Simulation summary

Ti₂TaNi₂PdGe₃ in Amm2, orthorhombic, +0.75% biaxial strain in the (001) plane by vdW-DF => volume 15.6 Å³ per atom
Ti₄CN₃ in R3̄m, rhombohedral by PET-OMAD-S (machine-learned potential) => volume 9.4 Å³ per atom
B₂SbAs in Pm, monoclinic by DFT-LDA => volume 15.5 Å³ per atom
Cr₂Te₃ in R3̄, rhombohedral by PET-OMat-S (machine-learned potential) => volume 25.3 Å³ per atom; vs experiment: Cr2Te3 (P-31c): volume = 24.27 Å³/atom (diffraction)
Ni₆MgAlC₂ in P4/mmm, tetragonal, +3% biaxial strain in the (001) plane by PET-OMAD-S (machine-learned potential) => volume 11.0 Å³ per atom
PtNiCu₆ in P4/mmm, tetragonal, +4.5% biaxial strain in the (001) plane by DFT (PBEsol) => volume 11.7 Å³ per atom
Zr₂SbAs₃S₁₂ in Pm, monoclinic by DFT (PBE) => volume 30.6 Å³ per atom
Ta₃Al₅ in Pmmm, orthorhombic by r2SCAN meta-GGA => volume 16.1 Å³ per atom
CuCoAl₂ in I4/mmm, tetragonal by PET-OMat-S (machine-learned potential) => volume 12.4 Å³ per atom
B1 ZrN by LAK => volume 12.4 Å³ per atom; vs experiment: volume = 11.99 Å³/atom (diffraction)
ordered Cd₀.₇₅Zn₀.₂₅Te in Cm, monoclinic by DFT-LDA => volume 31.6 Å³ per atom
Hf3ZrNb2N6 in P3m1, +1.2% biaxial strain in the (0001) plane by PET-OMat-S (machine-learned potential) => volume 11.7 Å³ per atom